First-principles data

We ran PBE+U on CaMn2F8 (I422) and found that its lattice constant a is 5.406 Å and its lattice constant c is 10.76 Å.
When barium nickel fluoride (BaNiF4) (Cmc21) (uniaxial [100] strain of +0.75%) is calculated with PBEsol, the lattice constant a is 4.167 Å, the lattice constant b is 14.34 Å, the lattice constant c is 5.731 Å, the density is 5.274 g/cm³, the mean distance to the nearest neighbour is 2.082 Å and the shortest distance from Ba to its first shell of neighbours is 2.604 Å. Measurements on BaNiF4 (Cmc21) find a = 4.159, b = 14.492, c = 5.808 Å (296 K, diffraction, on the paper's own axes).
When Co3Ni4Cu3 (P3m1) (-1% biaxial strain in the (0001) plane) is calculated with r2SCAN, the lattice constant a is 2.450 Å, the lattice constant c is 20.54 Å, the density is 9.362 g/cm³, the mean distance to the nearest neighbour is 2.443 Å, the shortest distance from Ni to its first shell of neighbours is 2.449 Å and the longest distance from Ni to its first shell of neighbours is 2.532 Å.
We ran PBEsol on SnTeO4 (Cmmm) and found that its lattice constant a is 6.957 Å, its lattice constant b is 6.973 Å, its lattice constant c is 3.300 Å, its density is 6.437 g/cm³ and its mean distance to the nearest neighbour is 2.098 Å.
When TaNbMo3 intermetallic (Cm) (uniaxial [010] strain of +2%) is calculated with PBEsol, the lattice constant a is 10.01 Å, the lattice constant b is 3.240 Å, the lattice constant c is 7.062 Å, the density is 11.46 g/cm³, the mean distance to the nearest neighbour is 2.744 Å and the shortest distance from Ta to its first shell of neighbours is 2.760 Å.
When Hf2ZrTiO8 (Pmm2) (at 5 GPa) is calculated with PBE, the lattice constant a is 3.531 Å, the lattice constant b is 3.533 Å, the lattice constant c is 10.32 Å, the density is 8.045 g/cm³, the mean distance to the nearest neighbour is 2.025 Å and the shortest distance from Ti to its first shell of neighbours is 1.986 Å.
We ran PBEsol on zinc-blende AlSb (+2.4% equibiaxial strain in (111)) and found that its lattice constant a is 6.241 Å, its density is 4.068 g/cm³, its mean distance to the nearest neighbour is 2.675 Å, its shortest distance from Al to its first shell of neighbours is 2.675 Å, its longest distance from Al to its first shell of neighbours is 2.712 Å and its strain normal to the (111) plane is -1.311 %. As measured, unstrained AlSb (cubic, F-43m) has a density of 4.26 g/cm³ (298 K). As measured, unstrained AlSb (sphalerite, F-43m) has a = 6.136 Å (298 K).
We ran PBE on Ge1 N4 Si1 Sn1 (Pm) (-2% equibiaxial strain in (001)) and found that its lattice constant a is 8.041 Å, its lattice constant b is 3.083 Å, its lattice constant c is 8.322 Å, its density is 5.030 g/cm³, its mean distance to the nearest neighbour is 1.818 Å and its shortest distance from Sn to its first shell of neighbours is 1.988 Å.
We ran PBEsol on full-Heusler CrCo2Ge (pressure: 8 GPa) and found that its lattice constant a is 5.598 Å, its density is 9.182 g/cm³, its mean distance to the nearest neighbour is 2.424 Å and its mean distance from the Cr site to its 8 nearest neighbours is 2.424 Å.
We ran PBEsol on Li1 O1 S1 Sb1 (R3m) and found that its lattice constant a is 3.585 Å, its lattice constant c is 17.03 Å, its density is 4.647 g/cm³ and its mean distance to the nearest neighbour is 2.421 Å.
We ran r2SCAN on NaBiTi2O6 (R3) (+0.8% uniaxial strain along [0001]) and found that its lattice constant a is 5.456 Å, its lattice constant c is 13.75 Å, its density is 5.953 g/cm³, its mean distance to the nearest neighbour is 1.963 Å, its shortest distance from Na to its first shell of neighbours is 2.449 Å and its longest distance from Na to its first shell of neighbours is 2.497 Å. As measured, unstrained Na0.5Bi0.5TiO3 (alloy, rhombohedral perovskite, R3c) has a density of 6.01 g/cm³ (ceramic, X-ray density, powder XRD Rietveld).
When β-quartz SiO2 (-1.6% equibiaxial strain in (0001)) is calculated with r2SCAN, the lattice constant a is 4.978 Å, the lattice constant c is 5.645 Å, the density is 2.470 g/cm³, the mean distance to the nearest neighbour is 1.604 Å, the shortest distance from O to its first shell of neighbours is 1.604 Å and the longest distance from O to its first shell of neighbours is 1.604 Å. Experiment gives unstrained SiO2 (high quartz, P6222) a = 4.999, c = 5.457 Å. Experiment gives unstrained SiO2 (high-temperature quartz, P6222) a density of 2.52 g/cm³ (high-temperature form).